DFT results

Calculations on Al₂SeSCl₂ (space group Pm, #6) with PBEsol+D3(BJ) (remark: without LO-TO splitting) yield a highest zone-center phonon frequency of 571 cm⁻¹.

With PBEsol+DMFT, we obtain for TlAgMnSnBr₆ (space group R3, #146) a largest lasting moment of a d shell in the paramagnet of 4.858 μB and a largest instantaneous moment of a d shell of 4.873 μB.

With DFT-r2SCAN, we obtain for CuAlSSe (space group I2₁2₁2₁, #24) (biaxial ε∥ = +3%, (010) plane) a calculated band gap of 1.76 eV.

With optB88-vdW, we obtain for YAgSSe (space group P2₁, #4) a calculated band gap of 1.12 eV.

Calculations on Ag₂Cu₄Al (space group Imm2, #44) with EAM (force field) (remark: doubtful: it relaxed to a cell whose proportions differ from the given one's by over 8%) yield a volume of 14.4 Å³ per atom.

Calculations on YHfNO2 (space group I212121) with AM05 yield a hole mass (harmonic mean over directions) of 0.992 m_e.

With DFT-r2SCAN, we obtain for MgAu₂Ga (space group Fm3̄m, #225) a volume of 16.9 Å³ per atom. As measured, MgAu2Ga (P63/mmc) has a volume of 17.91 Å³/atom (297 K, diffraction).

With MACE-MPA-0 (machine-learned potential), we obtain for La2Co2PbGe3Si2 (space group Iba2) a formation energy of -0.48 eV per atom.

With MACE-MPA-0 (machine-learned potential), we obtain for TaIr6Ni2 (space group C2/m) a volume of 14.0 Å³ per atom.

Calculations on In5Ga3Sb8 (space group C2/m) with r2SCAN+rVV10 yield a calculated band gap of 0.00 eV.

Calculations on LaCrC₂ (space group Amm2, #38) (spiral order, spins rotating in 120° steps) with DFT-PBEsol yield a volume of 14.0 Å³ per atom.

Calculations on Hf3VS2Se6 (space group P3m1) with rev-vdW-DF2 yield a net magnetic moment of 0.09 μB per atom.

Calculations on Ti₃MoCo₂Si₃ (space group Amm2, #38) (biaxial ε∥ = +2%, (001) plane) with DFT-r2SCAN yield a volume of 13.8 Å³ per atom.

With DFT-PBEsol, we obtain for Sn₃C₄Si₃ (space group Imm2, #44) a density of states within about 0.2 eV of the Fermi level of 0.218 states/eV per atom.

Calculations on WZrS₂Se₂ (space group P3m1, #156) with GFN1-xTB (tight binding) (remark: doubtful: it relaxed to a cell whose proportions differ from the given one's by over 8%) yield a density of states within about 0.2 eV of the Fermi level of 0.722 states/eV per atom.

Calculations on scheelite-type scandium vanadate (under uniaxial strain of -2.4% in the [110] direction, other dimensions fixed) with DFT-HSE06 yield a mean distance to the nearest neighbour of 1.784 Å, a shortest distance from O to its first shell of neighbours of 1.702 Å and a longest distance from O to its first shell of neighbours of 1.720 Å.

With DFT-HSE06, we obtain for Cd₂Zn₄SeTe₅ (space group P3m1, #156) a formation energy of -0.61 eV per atom.

With DFT-r2SCAN, we obtain for NiAs-type titanium monosulfide (remark: without LO-TO splitting) a highest zone-center phonon frequency of 346 cm⁻¹.

With MS1, we obtain for Cs₂Te₅ (space group C2/m, #12) a volume of 44.6 Å³ per atom.

Calculations on kesterite Cu2ZnSnSe4 (space group I-4) with HSEsol yield a calculated smallest direct gap of 0.707 eV. As measured, it has a band gap of 0.93 eV (tetragonal (kesterite or stannite), 300 K, spectroscopic ellipsometry).

With DFT-PBEsol, we obtain for WTaSi₄C₆ (space group P3m1, #156) a density of states within about 0.4 eV of the Fermi level of 0.308 states/eV per atom.

With mBEEF, we obtain for CSe₂ (carbon diselenide) (space group P4₂/mnm, #136) a calculated band gap of 2.48 eV.

Calculations on SbO₂IF₈ (space group P2₁/c, #14) (at a pressure of 2 GPa) with rVV10 (remark: without LO-TO splitting) yield a highest zone-center phonon frequency of 742 cm⁻¹.

With DFT-r2SCAN, we obtain for Sn₂Nb₂O₇ (space group C2/m, #12) (remark: doubtful) a mean electron effective mass of 1.24 electron masses.